Calculated properties

## antiperovskite Mn4N (Pm-3m)
r2SCAN+SOC results
net magnetic moment: 2.82 μB/atom
measured: saturation moment per atom = 0.2 μB (0 K)

## orthorhombic Y2Mn2CoCuGe4 (C222)
optB88-vdW results
net magnetic moment: 0.69 μB/atom

## trigonal RuCoPbO6 (P312), pressurized to 6 GPa
HSEsol results
net magnetic moment: 0.33 μB/atom

## VClBr3 (Pmn21), at 3 GPa
sX-LDA results
net magnetic moment: 0.20 μB/atom

## rhombohedral Zr2VAl3 (R-3m), uniaxial strain ∥ [0001]: +2.4%
DFT-LDA results
net magnetic moment: 0.00 μB/atom

## tetragonal CrRh4 (I4/m), uniaxial strain ∥ [100]: -1%
MGGAC results
net magnetic moment: 0.35 μB/atom

## tetragonal MnFe2Co3 (P4/mmm)
HISS results
net magnetic moment: 2.42 μB/atom

## rhombohedral LiMoCl6 (R-3)
r2SCAN meta-GGA results
net magnetic moment: 0.12 μB/atom

## CoIn (Pm-3m)
r2SCAN+SOC results
net magnetic moment: 0.39 μB/atom

## tetragonal Rb2MoCl4Br2 (I4/mmm), in the Cs2MoCl4Br2 lattice
HSE06 hybrid DFT results
net magnetic moment: 0.22 μB/atom

## Fr2CuCl5 (P4/mmm)
MVS results
net magnetic moment: 0.15 μB/atom

## rhombohedral Cu3Mn (R-3m)
r2SCAN meta-GGA results
remark: not the ground state
net magnetic moment: 1.03 μB/atom

## LaMn2O6 (P-31m)
HSE06 hybrid DFT results
net magnetic moment: 0.56 μB/atom

## orthorhombic MnOs2Al3 (Cmmm), in the MnFe2Al3 lattice
MS1 results
net magnetic moment: 0.00 μB/atom

## trigonal CrZrAs2 (P-3m1)
r2SCAN+rVV10 results
net magnetic moment: 0.00 μB/atom

## cubic CoNi (Pm-3m)
HSE06 hybrid DFT results
net magnetic moment: 1.39 μB/atom
measured: CoNi (alloy, Fm-3m): saturation moment per atom = 1.235 μB (magnetic induction)